r2SCAN predicts that LiFeCoGe in F-43m, cubic (spin-restricted) has an energy of formation of 0.19 eV/atom. r2SCAN+D4 gives Ge2TeSe in R3m a density of 5.72 g/cm³ and an energy above competing phases of 46 meV/atom. HSE06 gives Au2O3 in Fdd2, orthorhombic a calculated band gap of 2.59 eV. r2SCAN+rVV10 gives Sr2Mn2SbAs3 in Imm2, orthorhombic a volume of 24.1 Å³/atom. r2SCAN+rVV10 gives BaPb3Br4F4 in P4mm a bulk modulus of 50 GPa. r2SCAN gives ThNiPN in P4/nmm, tetragonal a density of 8.50 g/cm³, an energy above competing phases of -35 meV/atom, a cohesive energy of 6.07 eV/atom and a states at Fermi level of 0.34 per eV per atom. r2SCAN+D4 predicts that BBr3 in P63/m, hexagonal has an energy of formation of -0.57 eV/atom. the Hubbard-I limit (on PBEsol, with multiplets scaled to measurement) predicts that Cs2NaCeBr6 in Fm-3m, cubic has a f ion's valence in the Hubbard-I limit of 3 and an energy to bring an electron from the filled bands into the f shell, in the Hubbard-I limit of 5.6 eV. r2SCAN predicts that Ti3CuO in Cmcm, orthorhombic has a volume of 13.0 Å³/atom. r2SCAN+U gives MnO2 in Cmcm a lead of parallel spins over the best other order of -19.3 meV per magnetic atom. PBE predicts that LiBH4 in Ama2 has a net moment of 0.00 μB/atom. r2SCAN predicts that monoclinic CsSnCl3 has a volume of 35.4 Å³/atom. In experiments on CsSnCl3 (P21/c), the volume is 34.30 Å³/atom (diffraction). r2SCAN gives V2Zn4O in R-3m a bulk modulus of 113 GPa. r2SCAN gives LuCo4B4 in P42/nmc, tetragonal a density of 8.92 g/cm³, an energy above competing phases of -10 meV/atom and a states at Fermi level of 0.33 per eV per atom. r2SCAN+rVV10 predicts that Li2BeGeO4 in I-4, tetragonal has a net moment of 0.00 μB/atom. r2SCAN predicts that Na2MnN in P4/nmm, tetragonal has a density of 1.90 g/cm³, an energy above competing phases of 30 meV/atom, a cohesive energy of 2.81 eV/atom and a states at Fermi level of 0.36 per eV per atom. r2SCAN+rVV10 predicts that EuSiSe3 in P21 has an energy of formation of -1.19 eV/atom. r2SCAN predicts that orthorhombic NiGe in Pnma, orthorhombic (spin-restricted) has a shear modulus of 71 GPa and a Young's modulus of 184 GPa. r2SCAN gives BaLa4PtSi4 in Cmcm a largest atomic moment of 0.15 μB, a magnetisation of 0.04 T, a size of the spin polarisation at Fermi level of 6 % and a lead of parallel spins over the best other order of 0.0 meV per magnetic atom. r2SCAN predicts that WOs3 in P63/mmc, hexagonal has a density of 21.68 g/cm³, an energy above competing phases of -48 meV/atom, a cohesive energy of 8.13 eV/atom and a states at Fermi level of 0.79 per eV per atom. r2SCAN gives orthorhombic YNiO3 a largest atomic moment of 1.32 μB, a magnetisation of 0.22 T and a lead of parallel spins over the best other order of 36 meV per magnetic atom. As measured, YNiO3 (monoclinic distorted perovskite, insulating state, P21/c) has an ordered moment of 0.7 μB (powder, for Ni). r2SCAN+U predicts that Sr4FeO5 in Pmmn, orthorhombic has a volume of 16.0 Å³/atom. r2SCAN+U gives MnRhO3 in Cc, monoclinic a net moment of 0.80 μB/atom. r2SCAN+U predicts that VTcF7 in Cmmm, orthorhombic has a volume of 13.5 Å³/atom.